Calculated properties

Compound; Symmetry; System; Functional; Calculated lowest direct bandgap [eV]; measured
ordered ZnGa0.5Al1.5O4; #8; +2.4% biaxial strain in the (100) plane, other dimensions held; DFT-PBEsol; 2.082; -
BiLi6Sb; #166; +0.5% biaxial strain in the (0001) plane; DFT-PBE; 1.167; -
KNbO2S; #99; +3% biaxial strain in the (001) plane; GW (G0W0 from PBE); 3.406; -
Tl2SeBr6; Fm-3m; -; HSE06@PBE; 2.640; -
NaNbO3; #160; +3.6% biaxial strain in the (11-20) plane; GW (G0W0 from PBE); 4.895; unstrained NaNbO3 (Pbcm): smallest direct gap = 4.45 eV (295 K, spectroscopic ellipsometry)
CO4Si; #216; -; GW (G0W0 from PBE); 8.406; -
MoSe2; -; sheet, +0.5% uniaxial strain in its plane, at right angles to a shortest lattice vector; DFT-HSE06; 2.039; -
AlGaMgSe4; #82; -; DFT-PBEsol; 2.220; -